indium hydroxide (In(OH)$_3$) (R$\bar{3}$) by rev-vdW-DF2 → formation energy -1.30 eV per atom [experiment: In(OH)3 (Im-3): formation enthalpy -895 kJ/mol (298 K)]
alpha-magnesium hydride by B3LYP → volume 10.2 Å³ per atom [experiment: volume 10.27 Å³/atom (diffraction)]
CdCl2-type cobalt chloride by vdW-DF3-opt2 (remark: in its own antiferromagnetic order) → net magnetic moment 0.00 μB per atom
CdCl2-type NiI2 (R-3m) by BLYP (remark: it relaxed far from the starting structure) → volume 56.9 Å³ per atom
cesium silver indium chloride double perovskite, structure relaxed with r2SCAN+rVV10 by LC-ωPBE → calculated band gap 7.46 eV
FeSiO3 (Pbca) by PBE+U → bulk modulus 67 GPa [experiment: bulk modulus 100 GPa (orthoferrosilite)]
antifluorite rubidium sulfide by PBEsol → volume 37.6 Å³ per atom [experiment: volume 37.31 Å³/atom (diffraction)]
C15 HfV$_2$ (Fd$\bar{3}$m) by optB86b-vdW → bulk modulus 153 GPa [experiment: bulk modulus 117 GPa (sound velocity)]
wurtzite zinc oxide (P6$_3$mc) by HSE06 (remark: the highest polar mode's) → TO phonon at Γ 396 cm⁻¹ [experiment: zone-centre TO phonon 378 cm⁻¹ (wurtzite, single crystal, 298 K, A1, Raman scattering)]
filled skutterudite CeOs$_4$P$_{12}$ by OFR2 → spin moment of Ce 0.00 μB
B1 silver bromide by r²SCANh → electronic permittivity 4.85 [experiment: electronic permittivity 4.6 (from n squared)]
K$_2$EuGeSe$_5$ (P2$_1$/c) by r²SCAN+rVV10 → lattice constant a 11.747 Å, lattice constant b 9.885 Å, lattice constant c 8.801 Å, cell angle β 90.51 degrees